DFT results

Within DFT-LDA, the molybdenum mononitride(11-20) surface [P6_3/mmc, hexagonal] (film thickness 5.6 Å) is found to have an average distance from each atom to its closest neighbor of 2.053 Å, a geometric slab thickness excluding atomic radii of 4.047 Å and a shortest interatomic distance of 2.037 Å. Within DFT (PBE), a neutral Ga vacancy (site 4 of 4) in Ga2AlAs3 [P1] (24-atom cell) is found to have a calculated largest energy gap near the Fermi level of 0.589 eV and a calculated energy gap between occupied and unoccupied states of 0.000 eV. Within HSEsol, a sheet of Sn3GeN2Br2 (remark: doubtful) is found to have an ionization potential (IP) of 5.84 eV. Within DFT (PBEsol), the neutral Va(Se) defect in Cd3SSeTe [P3m1, trigonal] (24-atom host supercell) is found to have a mean outward displacement of first-shell atoms from the defect site of -0.315 Å and a largest atomic shift in the host crystal of 1.078 Å. Within DFT-LDA, the neutral Va(Mo) defect (next to 6 Se) in MoSeTe [P-6m2, hexagonal] (24-atom host supercell) is found to have a total spin moment ms of the cell of 0.000 μ_B and a maximum local spin moment of 0.000 μ_B. Within DFT (PBE), the HfZr2NbN4(11-20) surface [P-6m2, hexagonal] (film thickness 6.2 Å) is found to have a DOS within ~0.2 eV of EF of 0.537 states/eV per atom. The Sb(Ge) defect (site 2 of 3) in ordered Ge0.875Si0.125 [R3, rhombohedral] (14.3% Sb doping) was studied in GFN1-xTB (tight binding) (remark: doubtful: it relaxed to a cell whose proportions differ from the given one's by over 8%), where its DOS within ~0.4 eV of EF equals 0.281 states/eV per atom. the ordered Sn0.5Si0.5O2(100) surface [Pmn2_1, orthorhombic] (film thickness 4.4 Å) was studied in DFT-LDA, where its ionization potential (IP) equals 7.05 eV. Within DFT (PBE), the N(O) defect in stishovite (silica) (-3.6% biaxial strain in the (001) plane, 1/16 doping) is found to have a total spin moment ms of the cell of 1 μ_B. the Mg5Pb(10-10) surface [P-62m, hexagonal] (film thickness 9.6 Å) was studied in DFT (PBEsol), where its average distance from each atom to its closest neighbor equals 3.099 Å, its geometric slab thickness excluding atomic radii equals 7.986 Å and its shortest interatomic distance equals 3.017 Å. Ga substituting for Zn (site 5 of 5) in Zn5S4Se [Cm] (1 in 15) was studied in DFT (PBE) (remark: doubtful: the moment doesn't fit the electron count, so bands are partly filled on this k-mesh), where its total spin moment ms of the cell equals 0.875 μ_B and its maximum local spin moment equals 0.237 μ_B. A 2D form of Sn2ZrPtS8 was studied in DFT (PBEsol), where its average distance from each atom to its closest neighbor equals 2.454 Å, its thickness d from the bottommost to the topmost atom equals 3.017 Å, its length of lattice vector a equals 7.129 Å, its unit cell dimension b equals 12.58 Å, its average distance from Pt to its 6 nearest neighbors equals 2.397 Å and its average distance from Zr to its 6 nearest neighbors equals 2.572 Å. Within DFT (PBE), barium disulfide [C2/c, monoclinic] is found to have a calculated VBM–CBM gap of 1.53 eV. Measurements on BaS2 (C2/c) find a band gap of 2.72 eV (nanostructure, diffuse reflectance). Within DFT (PBEsol), the neutral Cu(Zn) defect in CuZnO2 [Pmma, orthorhombic] (32-atom supercell, elemental reference states) is found to have a defect formation energy of 0.97 eV. Within DFT-LDA, GeBi2Se2Te2 [R3m, rhombohedral] is found to have an average volume per atom of 28.3 Å³ per atom. the CoNiAs2(001) surface [Pnnm, orthorhombic] (film thickness 3.6 Å) was studied in DFT (PBE), where its vacuum work function equals 4.85 eV. The neutral H(i) defect in hexagonal Laves phase TaCr2 (36-atom host supercell) was studied in DFT (PBEsol), where its largest atomic shift in the host crystal equals 0.069 Å. The S(Sb) defect in K5CuSb2 [R-3m, rhombohedral] ((0001) biaxial strain ε∥ = +1.2% (ordered-cell indexing), 1 of 8 sublattice sites) was studied in DFT-LDA (remark: doubtful: it includes the strain energy of another functional's geometry), where its energy of substitution equals -0.62 eV. molybdenum monoarsenide [P6_3/mmc, hexagonal] was studied in r2SCAN meta-GGA, where its length of lattice vector a equals 3.349 Å and its c-axis length equals 13.31 Å. A neutral H interstitial in ZrTaSi2 [R-3m] (28-atom cell) was studied in r2SCAN meta-GGA, where its DOS within ~0.4 eV of EF equals 0.453 states/eV per atom. The neutral Va(B) defect (site 2 of 3) in GaAl2B3N6 [Cm, monoclinic] (36-atom supercell, elemental reference states) was studied in DFT (PBEsol), where its defect formation energy equals 6.45 eV. Within DFT-LDA, the neutral Va(In) defect in ZnCdIn4O8 [F-43m, cubic] (28-atom host supercell) is found to have a total spin moment ms of the cell of 3 μ_B and a maximum local spin moment of 0.492 μ_B. Within DFT (PBEsol), ordered In0.5Ga0.5Sb [Cm, monoclinic] is found to have an average volume per atom of 24.8 Å³ per atom. Within PET-OMat-S (machine-learned potential), the LiMgPdHg(110) surface [F-43m, cubic] (film thickness 9.2 Å) is found to have a surface energy per unit area of 0.76 J m⁻².